{"formula": "Bi7F11O5", "sg": "C2", "case": "geometry optimized with r2SCAN", "xc": "G₀W₀@r2SCAN", "computed minimum direct energy gap [eV]": 6.06, "expt.": "band gap 4.05 eV (UV-vis diffuse reflectance)"}
{"formula": "B3 aluminum antimonide", "xc": "SCAN", "compressional wave velocity v_p [km s⁻¹]": 4.86, "transverse sound speed c_T [km s⁻¹]": 2.78, "θ_Debye [K]": 297, "expt.": "longitudinal speed of sound 4.85 km/s (298 K), transverse speed of sound 2.84 km/s, Debye temperature 292 K"}
{"formula": "L12 LuPt3", "sg": "Pm-3m", "xc": "DFT-LDA", "atomic volume [Å3/atom]": 16, "expt.": "volume 16.33 Å³/atom (diffraction)"}
{"formula": "potassium tetracyanozincate", "sg": "Fd-3m", "xc": "RPBE", "atomic volume [Å3/atom]": 25, "expt.": "volume 22.41 Å³/atom (diffraction)"}
{"formula": "LiLuF4", "sg": "I41/a", "xc": "r2SCANh", "computed energy gap [eV]": 9.5, "expt.": "band gap 11.0 eV (scheelite)"}
{"formula": "InPd2Zr", "sg": "Fm-3m", "xc": "DFT (r2SCAN)", "atomic volume [Å3/atom]": 18}
{"formula": "orthorhombic strontium hafnate", "sg": "Pnma", "xc": "r2SCAN+D3", "ΔE_f [eV atom⁻¹]": -3.7, "expt.": "formation enthalpy -426.26 kcal/mol (298 K)"}
{"formula": "orthorhombic gadolinium manganite", "xc": "RPBE", "μ_spin(Gd) [Bohr magnetons]": 6.79, "μ_spin(Mn) [Bohr magnetons]": 3.18}
{"formula": "delafossite cuprous ferrite", "xc": "BLYP", "remark": "without LO-TO splitting", "highest Γ-point phonon frequency [1/cm]": 603, "expt.": "highest zone-centre phonon 692.3 cm⁻¹ (rhombohedral delafossite, single crystal, Raman spectroscopy)"}
{"formula": "cubic Laves phase Fe2Lu", "xc": "r2SCAN0", "ΔE_f [eV atom⁻¹]": 0.0}
{"formula": "Laves phase Bi2Rb", "xc": "rVV10", "unit-cell parameter a [angstrom]": 9.699, "expt.": "a = 9.609 Å (C15)"}
{"formula": "MnPSe3", "sg": "R-3", "xc": "SCAN", "ΔE_f [eV atom⁻¹]": -0.5}
{"formula": "cubic barium stannate", "xc": "hybrid DFT (HSE06)", "total (electronic + ionic) dielectric constant": 19, "expt.": "static permittivity 20 (perovskite, ceramic)"}
{"formula": "K3NaSe8Sn3", "sg": "P4/nbm", "xc": "vdW-DF-cx", "unit-cell parameter a [angstrom]": 8.085, "cell parameter along the c axis [angstrom]": 13.750}
{"formula": "In3Ru", "sg": "P4_2/mnm", "xc": "DFT (r2SCAN)", "atomic volume [Å3/atom]": 22}
{"formula": "potassium iodide", "sg": "Fm-3m", "xc": "r2SCAN+D4", "rigidity modulus μ of the isotropic aggregate [GPa]": 6.91, "E_iso [GPa]": 17.6, "polycrystalline Poisson's ratio ν": 0.275, "single-crystal elastic constant C11 [GPa]": 32.6, "single-crystal elastic constant C12 [GPa]": 3.2, "single-crystal elastic constant C13 [GPa]": 3.2, "expt.": "shear modulus 5.8 GPa (polycrystal, 298 K), Young's modulus 15.34 GPa (NaCl structure, polycrystal, 298 K, Voigt-Reuss-Hill average of single-crystal constants, from single-crystal elastic constants), Poisson's ratio 0.29 (polycrystal, 298 K), C11 27.5 GPa (single crystal, 300 K), C12 4.3 GPa (adiabatic)"}
{"formula": "dinickel phosphide", "sg": "P-62m", "xc": "r2SCANh", "μ_spin(Ni) [Bohr magnetons]": 0.00}
{"formula": "B3 beryllium telluride", "xc": "DFT (PBE)", "ΔE_f [eV atom⁻¹]": -0.4}
{"formula": "B6LaNi12", "sg": "Cmc2_1", "xc": "BLYP", "total magnetic moment per atom [Bohr magnetons per atom]": 0.0}
{"formula": "wolframite-type nickel tungstate", "xc": "HSE06+D3", "remark": "D3 may have made this false; the highest polar mode's", "frequency of the q = 0 transverse optical mode [1/cm]": 893}
{"formula": "lithium zinc phosphate", "sg": "Cc", "xc": "DFT (PBEsol)", "high-frequency relative permittivity": 2.71}
{"formula": "epsilon-iron monosilicide", "sg": "P2_13", "xc": "revPBE+D3", "atomic volume [Å3/atom]": 10}
{"formula": "antifluorite magnesium plumbide", "xc": "revPBE", "bulk modulus B_0 [GPa]": 33, "expt.": "bulk modulus 38.6 GPa"}
{"formula": "double perovskite NbO6Sr2Yb", "xc": "hybrid DFT (HSE06)", "atomic volume [Å3/atom]": 14, "expt.": "volume 13.83 Å³/atom (295 K, diffraction)"}
{"formula": "rock-salt potassium bromide", "sg": "Fm-3m", "xc": "revPBE", "single-crystal elastic constant C33 [GPa]": 22.1, "single-crystal elastic constant C44 [GPa]": 5.2, "single-crystal elastic constant C66 [GPa]": 5.2, "expt.": "C44 5.07 GPa (NaCl structure, single crystal, 298 K, adiabatic, ultrasonic)"}
{"formula": "rock-salt lead selenide", "sg": "Fm-3m", "xc": "PBE0", "computed minimum direct energy gap [eV]": 1.32, "expt.": "smallest direct gap 0.29 eV (rocksalt, 300 K, direct)"}
{"formula": "O'3-sodium nickel oxide", "xc": "hybrid DFT (HSE06)", "computed minimum direct energy gap [eV]": 2.66}
{"formula": "La3Ni", "sg": "Pnma", "xc": "DFT (PBEsol)", "atomic volume [Å3/atom]": 28}
{"formula": "rock-salt calcium oxide", "xc": "DFT-LDA", "remark": "without LO-TO splitting", "highest Γ-point phonon frequency [1/cm]": 291, "expt.": "highest zone-centre phonon 295 cm⁻¹ (infrared dielectric response)"}
{"formula": "BrCsI2Pb", "sg": "Pnma", "xc": "DFT-LDA", "atomic volume [Å3/atom]": 41, "expt.": "BrCsI2Pb (P21/m): volume 48.16 Å³/atom (295 K, diffraction)"}
{"formula": "wurtzite ZnO", "sg": "P63mc", "xc": "RPBE", "unit-cell parameter a [angstrom]": 3.318, "cell parameter along the c axis [angstrom]": 5.353, "expt.": "a = 3.25, c = 5.21 Å"}
{"formula": "Co3S4", "sg": "Fd-3m", "xc": "PET-OMat (a learned potential that was trained on PBE), at its own relaxed structure and not DFT's", "ΔE_f [eV atom⁻¹]": -0.4, "expt.": "formation enthalpy -360 kJ/mol, or -0.53 eV/atom (298 K, thermochemical tables)"}